Computed values

r²SCAN+rVV10 run on Sc2MnS4Cl2 (I4/mmm), +2.25% shear strain between [110] and [001] finished: net magnetization = 0.3 Bohr magnetons per atom
PBEsol run on CoNi2Fe (I-4m2) finished: net magnetization = 1.3 Bohr magnetons per atom
PBE run on CuCoSe2 (P3m1) (remark: not the ground state) finished: net magnetization = 0.3 Bohr magnetons per atom
PBEsol run on CoCu (Pm-3m, no. 221), at 10 GPa finished: net magnetization = 0.7 Bohr magnetons per atom
LDA run on FePtPdNi (P2/m, no. 10), uniaxial [100] strain of +3% finished: net magnetization = 1.1 Bohr magnetons per atom
r2SCAN run on IrCo (R-3m, no. 166) finished: net magnetization = 0.0 Bohr magnetons per atom
LDA run on Nb3Co3Ge2Si (P-62m), -3% biaxial strain in the (10-10) plane, other dimensions held finished: net magnetization = 0.0 Bohr magnetons per atom
PBEsol run on ErHgSn (F-43m, no. 216) finished: net magnetization = 0.8 Bohr magnetons per atom
PBE run on MnFeNi (Cm, no. 8) finished: net magnetization = 0.0 Bohr magnetons per atom
PBEsol run on Co3Sn2S2 (R-3m, no. 166) finished: net magnetization = 0.1 Bohr magnetons per atom [observed: saturation moment per atom 0.1329 μB (shandite, magnetometry)]
LDA run on FeTaSe4 (P-6m2, no. 187) finished: net magnetization = 0.3 Bohr magnetons per atom
PBE+U run on NaTiNi2F10 (Fdd2, no. 43) finished: net magnetization = 0.2 Bohr magnetons per atom
RPBE run on LaMnFeGe2 (I-4m2, no. 119) (remark: doubtful) finished: net magnetization = 0.5 Bohr magnetons per atom
LDA run on Cr3FeSi4 (R3, no. 146), +3.6% equibiaxial strain in (0001), other strain components zero finished: net magnetization = 0.0 Bohr magnetons per atom
PBEsol run on TaCoW2 (F-43m), +3% biaxial strain in the (001) plane, other dimensions held (remark: not the ground state) finished: net magnetization = 0.4 Bohr magnetons per atom
LDA run on MnFePd3Co3 (P2/m, no. 10) finished: net magnetization = 1.5 Bohr magnetons per atom
LDA run on MnCoPdNi (Pmmm, no. 47), -3% (100) biaxial strain finished: net magnetization = 1.3 Bohr magnetons per atom
r2SCAN run on Cr2HfZrN4 (P2/m, no. 10) finished: net magnetization = 0.5 Bohr magnetons per atom
PBEsol run on Fe3Ni5 (Pmm2, no. 25), +1% (001) biaxial strain finished: net magnetization = 1.4 Bohr magnetons per atom
PBEsol run on Pt5CoSi2Ge (Pm, no. 6) finished: net magnetization = 0.1 Bohr magnetons per atom
PBEsol run on Fe3IrPtNi (P4mm), on the lattice of Fe3CoPtNi finished: net magnetization = 1.6 Bohr magnetons per atom
PBE run on MgLaCr5 (Pnma) finished: net magnetization = 0.3 Bohr magnetons per atom
PW91 run on LiGdSe2 (R-3m, no. 166) finished: net magnetization = 1.8 Bohr magnetons per atom
optB88-vdW run on MnCoNi6 (P4/mmm, no. 123), +0.8% (001) biaxial strain finished: net magnetization = 1.1 Bohr magnetons per atom
r2SCAN run on NiHf2O5 (Cmcm, no. 63) finished: net magnetization = 0.0 Bohr magnetons per atom
optB88-vdW run on Ti2Cr2AlN3 (P63mc), -1.5% biaxial strain in the (0001) plane (remark: doubtful: a reported test of magnetic order or of stability may not show what is said of it) finished: net magnetization = 0.4 Bohr magnetons per atom
AM05 run on ScMn2Sb2 (P-3m1, no. 164), +2.4% equibiaxial strain in (0001), other strain components zero finished: net magnetization = 0.0 Bohr magnetons per atom
PBEsol run on FeCo3 (Pmm2), +1% biaxial strain in the (001) plane finished: net magnetization = 1.8 Bohr magnetons per atom
PBE run on YRu3SnSi (P-6m2, no. 187), +3.6% equibiaxial strain in (0001), other strain components zero finished: net magnetization = 0.1 Bohr magnetons per atom
LDA (VWN) run on Sr2ZrRuO6 (C2/m, no. 12) finished: net magnetization = 0.2 Bohr magnetons per atom
PBEsol run on Rb6MnO4 (P63mc) (remark: not the ground state) finished: net magnetization = 0.5 Bohr magnetons per atom
PBE run on Rb2CrF6 (Fm-3m), +3% biaxial strain in the (001) plane finished: net magnetization = 0.2 Bohr magnetons per atom